Calculations on Cs$_2$H$_2$TeSe [P1, no. 1] with rMS-RPBEl yield an atomic volume of 44.3 Å3/atom.

Calculations on LaPtCu$_4$ [P-6m2, no. 187] with TM yield an atomic volume of 15.8 Å3/atom.

As measured, SrTiO3 (I4/mcm) has a volume of 11.84 Å³/atom (diffraction). Calculations on tetragonal SrTiO$_3$ [I4/mcm, no. 140] with r2SCAN yield an atomic volume of 11.9 Å3/atom.

Calculations on Zn$_2$TiSnO$_6$ [R3, no. 146] with SevenNet-0+D3(BJ) (machine-learned potential) yield an atomic volume of 11.1 Å3/atom.

With PBEsol, we obtain for NiCu$_2$Al [I4/mmm, no. 139] an atomic volume of 11.6 Å3/atom.

With HISS, we obtain for Sr$_2$PdPtSn$_6$ [Amm2, no. 38] an atomic volume of 25.9 Å3/atom.

With r2SCAN, we obtain for NiMgZn$_5$ [P4/mmm, no. 123] an atomic volume of 15.1 Å3/atom.

With r2SCAN, we obtain for 2H-SiGe an atomic volume of 21.3 Å3/atom.

Calculations on Ag$_4$NiAu [P4/mmm, no. 123] with GAM yield an atomic volume of 17.7 Å3/atom.

Experiment gives Nb3In (Pm-3n) a volume of 18.64 Å³/atom (diffraction). With PBEsol, we obtain for Nb$_3$In [Cmmm, no. 65] an atomic volume of 18.4 Å3/atom.

With PBEsol, we obtain for Ba2LaTaO6 [R-3] an atomic volume of 15.9 Å3/atom.

Calculations on Pt$_2$AgAu [P2/m, no. 10] (under biaxial strain of +2% in the (001) plane) with r2SCAN yield an atomic volume of 16.5 Å3/atom.